DFT results

silver antimonide (Ag3Sb) (P-6m2, #187), (0001) in-plane biaxial strain of +2%; vdW-DF2; atomic volume 24.0 Å³/atom [experimental value: unstrained Ag3Sb (Pmm2): volume = 18.69 Å³/atom (diffraction)]
CoSb2 (Pnnm); PBE; atomic volume 20.4 Å³/atom
GaSb-I; revTPSS; atomic volume 28.7 Å³/atom
Hf2GeSiO8 (I-4, #82), (110) in-plane biaxial strain of -1.2%; PBEsol; atomic volume 9.8 Å³/atom
FeCo2Ni (P4/mmm), -1% uniaxial strain along [100]; MEAM (force field); atomic volume 11.2 Å³/atom
Y2SSe2 (P-6m2, #187), (0001) in-plane biaxial strain of -1%; PET-OMat-S (machine-learned potential); atomic volume 29.5 Å³/atom
cesium silver yttrium chloride (Cs2AgYCl6) (Fm-3m, #225); AM05; atomic volume 30.6 Å³/atom
ordered W0.375Mo0.625N (P3m1, #156), at p = 6 GPa; r²SCAN; atomic volume 9.9 Å³/atom
ordered MoS0.25Se1.75 (P3m1, #156); PBE+D3(BJ); atomic volume 19.4 Å³/atom
lead zirconium titanium oxide (Pb2ZrTiO6) (P4mm, #99), (110) in-plane biaxial strain of -1.2%; PET-MAD-S 1.6+D3(BJ) (machine-learned potential); atomic volume 13.4 Å³/atom
wurtzite CdSe, (0001) in-plane biaxial strain of -2.4%; PBE; atomic volume 29.0 Å³/atom [experimental value: unstrained CdSe (P63mc): volume = 28.05 Å³/atom (diffraction)]
ordered Sn0.5Si0.5O2 (Imm2, #44); rigid-ion Morse (force field); atomic volume 23.3 Å³/atom
Hf-V compound HfV (P-6m2, #187); WC; atomic volume 18.0 Å³/atom
indium gallium aluminum nitride (In2GaAlN4) (P3m1, #156); GFN1-xTB (tight binding); atomic volume 15.0 Å³/atom
Au-Cu-Sn compound Au2CuSn (P3m1, #156), at p = 8 GPa; PBEsol; atomic volume 16.7 Å³/atom
B20 CoGe (P213), at 20 GPa; RPBE; atomic volume 11.5 Å³/atom